Simulation summary

Task: estimate the GGA-PBEsol result for Co13Ni10B6 (Fm-3m, no. 225).
Answer: bulk modulus 251 GPa

Task: estimate the r²SCAN result for NaLi7I8(2 1 0) (Fm-3m, no. 225).
Answer: surface energy 0.16 J/m²

Q: What does r²SCAN+U give for La2CuAlO6(1 0 2) (P2_1/c, no. 14)?
A: The surface energy is 1.19 J/m².

Q: What does r²SCAN+rVV10 give for CrHfO5 (P-1)?
A: The volume is 13.1 Å³ per atom.

Task: estimate the r²SCAN+D4 result for TeO2 (tellurium dioxide) (P2_1/c, no. 14).
Answer: volume 15.8 Å³ per atom
In the lab, TeO2 (P41212) shows a volume of 14.70 Å³/atom (diffraction).

Task: estimate the r²SCAN+U+rVV10 result for Pb4Fe3ScO4(BO3)4 (P2_1/c, no. 14).
Answer: energy of formation -2.17 eV per atom

Task: estimate the r²SCAN+rVV10 result for AuCrSnTe5 (P2/m).
Answer: density 7.23 g/cm³, energy above competing phases 19 meV/atom, cohesive energy 3.18 eV/atom and states at Fermi level 0.15 per eV per atom

Task: estimate the r²SCAN result for Co2Ni (Pnma, no. 62).
Answer: shear modulus 104 GPa and Young's modulus 271 GPa

Q: What does r²SCAN give for Sr5PtC2S2 (Cm, no. 8)?
A: The volume is 28.2 Å³ per atom.

Q: What does r²SCAN give for Zn2(SeO3)(SeO4) (P1, no. 1)?
A: The net moment is 0.00 μB per atom.

Q: What does r²SCAN+rVV10 give for Sb2F5 (C2/c)?
A: The energy of formation is -2.29 eV per atom.

Task: estimate the r²SCAN result for Hf2Ti2Pd (I4/mmm).
Answer: largest atomic moment 0.95 μB, magnetisation 0.00 T, size of the spin polarisation at Fermi level 0.00 % and lead of parallel spins over the best other order -18 meV per magnetic atom